DFT results

Na2VF6 (P-3m1) by DFT (PBE) -> calculated band gap E<sub>g</sub> 0.0 eV
MoSSe (P3m1), same cell size and shape as HfSSe by LDA (VWN) -> calculated band gap E<sub>g</sub> 0.0 eV; vs experimental value: MoSSe (Janus 1H monolayer, P3m1): optical gap = 1.75 eV (monolayer, 77 K, photoluminescence)
HfSSe, 2D sheet, biaxial strain ε<sub>∥</sub> = +1% by DFT (PBEsol) -> valence band maximum below the vacuum level 5.8 eV
PdAg<sub>2</sub>O<sub>2</sub> (Immm), P = 8 GPa by r2SCAN meta-GGA -> cell volume per atom 13 Å³/atom; vs experimental value: PdAg2O2 (Immm) at ambient pressure: volume = 13.56 Å³/atom (diffraction)
TiNbSr<sub>2</sub>O<sub>6</sub> (P4/mmm), +1% uniaxial deformation along [001] by DFT (PBE) -> a 3.995 Å, c lattice constant 8.091 Å, crystal density 5.298 g cm⁻³, nearest-neighbor distance averaged over all atoms 2.151 Å, shortest bond length from Ti to its first coordination sphere 1.997 Å, longest Ti bond length in the first coordination shell 2.014 Å
AgInBi (Imm2), -2% uniaxial strain along [010] by r2SCAN meta-GGA (remark: doubtful) -> strain energy 0.919 meV atom⁻¹
CdPb<sub>3</sub>S<sub>4</sub> (R-3m) by DFT (PBEsol) -> crystal density 7.428 g cm⁻³, nearest-neighbor distance averaged over all atoms 2.864 Å, a 4.087 Å, c lattice constant 39.97 Å, ⟨d<sub>NN</sub>⟩ (S site, 6-fold coordination) 2.891 Å
ordered Hf<sub>0.5</sub>Zr<sub>0.5</sub>O<sub>2</sub>, 2D sheet, uniaxial strain ε<sub>yy</sub> = +2%, y in-plane and ⊥ shortest lattice vector by DFT (PBEsol) -> in-plane transverse strain -0.430 %